{"compound": "tetragonal WEuO4", "space_group": "I41/a, No. 88", "method": "PBE0", "high-frequency dielectric constant": 3.68, "experiment": "electronic permittivity 3.24 (scheelite type)"}
{"compound": "cubic perovskite CoRbF3", "method": "PBEsol", "high-frequency dielectric constant": 3.43, "experiment": "electronic permittivity 2.18 (infrared reflectivity fit)"}
{"compound": "spinel Cr2CoO4", "system": "cell and ions relaxed in r2SCAN+U", "method": "r2SCAN+U with independent particles and G0W0's gap", "high-frequency dielectric constant": 5.14}
{"compound": "hexagonal ZnBa3Sb2O9", "space_group": "P63/mmc, No. 194", "method": "revPBE", "high-frequency dielectric constant": 4.34}